First-principles data

Crystal	Symmetry	System	Theory	Remark	Result	observed
In6TeSe2S3	Cm, #8	-1.2% uniaxial strain along [100]	PBE+D3(BJ)	-	longest distance from S to its first shell of neighbours 2.572 Å; mean transverse strain 0.352 %	-
InScN2	P4/mmm, #123	+0.5% uniaxial strain along [110]	r²SCAN	-	mean electron effective mass 0.13 m_e	-
Cr3Ti3S	Cm, #8	+0.8% biaxial strain in the (010) plane	LDA	-	longest distance from Ti to its first shell of neighbours 3.092 Å; strain normal to the (010) plane -0.717 %	-
Rb2InMnF6	P-3m1	-	PBE+U	-	volume 20.8 Å³/atom	-
Zn2SeTe	P3m1, #156	-	RPBE	-	lowest optical phonon at the zone centre (negative if imaginary) 50.63 cm⁻¹	-
rock-salt zinc monosulfide	-	-	RPBE	doubtful: it includes the strain energy of another functional's geometry	formation energy -0.41 eV/atom	ZnS (zincblende, F-43m): formation enthalpy = -206 kJ/mol (298.15 K)
Heusler Ni2MnGe	Fm-3m, #225	-1.5% uniaxial strain along [001]	GGA-PBEsol	-	net magnetic moment 0.96 μB/atom	-
antiperovskite Sc3InN	Pm-3m	-	PET-OMat-S (machine-learned potential)	-	lowest optical phonon at the zone centre (negative if imaginary) 146.6 cm⁻¹	-
Mg4PbS5	I4/mmm, #139	-	LDA	-	formation energy -1.26 eV/atom	-
thallium lead triiodide	Cmcm, #63	+4.5% shear strain between [001] and [100]	GGA-PBE	without LO-TO splitting	highest zone-center phonon frequency 98 cm-1	-
AlB2P2Sb	P3m1	at 10 GPa	PBE+D3(BJ)	without LO-TO splitting	highest zone-center phonon frequency 783 cm-1	-
PbSi4	R3m, #160	-	PET-OMat-S (machine-learned potential)	-	bulk modulus 62 GPa	-
Zn2Pb3S3Se2	R3m, #160	-	GGA-PBEsol	-	density 5.843 g/cm³; mean distance to the nearest neighbour 2.543 Å; lattice constant a 4.046 Å; lattice constant c 60.52 Å; mean distance from the Pb site to its 4 nearest neighbours 2.856 Å	-
GeSiO4	P21/c, #14	-	GGA-PBEsol	-	volume 8.6 Å³/atom	-
InTe	Pm-3m	-	LDA	-	formation energy -0.11 eV/atom	InTe (I4/mcm): formation enthalpy = -17.2 kcal/mol (298 K)
Zr3La4O12	R-3, #148	-	GGA-PBEsol	-	mean electron effective mass 1.47 m_e	-
Sn2Cu3Ag2Pd	Pm, #6	-	PET-MAD-S 1.6 (machine-learned potential)	-	lowest optical phonon at the zone centre (negative if imaginary) 54.51 cm⁻¹	-
osbornite (titanium(III) nitride)	-	-	SevenNet-l3i5 (machine-learned potential)	-	bulk modulus 290 GPa	bulk modulus = 282 GPa (powder, radial X-ray diffraction in a diamond-anvil cell at 54.7 degrees)
PbS	Fm-3m	on the lattice of PbSe	GGA-PBEsol	-	longitudinal speed of sound in a polycrystal 3.256 km/s; transverse speed of sound in a polycrystal 1.969 km/s; elastic Debye temperature 212.7 K	unstrained PbS (Fm-3m): transverse speed of sound = 1900 m/s (300 K, ultrasonic pulse-echo), Debye temperature = 229 K (from elastic constants); unstrained PbS (NaCl type, Fm-3m): longitudinal speed of sound = 3460 m/s
diniobium pentoxide	Pmm2, #25	-	MACE-MPA-0 (machine-learned potential)	-	volume 13.1 Å³/atom	Nb2O5 (C2/c): volume = 11.91 Å³/atom (diffraction)
bismuth(I) iodide	P63/mmc, #194	-	LDA	doubtful: it includes the strain energy of another functional's geometry	energy relative to the C2/m structure 700.6 meV/atom	-
Al2PtCo	P4/mmm, #123	-	GGA-PBE	-	volume 13.2 Å³/atom	-
Pb2SbTaO6	P4/mmm	on the lattice of Ba2SbTaO6	GGA-PBE	-	theoretical band gap 0.00 eV	-
CrLaKO3	C2, #5	+1.6% biaxial strain in the (001) plane	GGA-PBEsol	-	longest distance from Cr to its first shell of neighbours 1.997 Å; strain normal to the (001) plane -0.657 %	-